{"formula": "alpha-Bi2SeO5", "case": "under biaxial strain of +1.6% in the (100) plane", "xc": "PET-OMat-S+D3(BJ) (machine-learned potential)", "volume [Å³/atom]": 16, "measured": "unstrained Bi2SeO5 (Aem2): volume 15.91 Å³/atom (293 K, diffraction)"}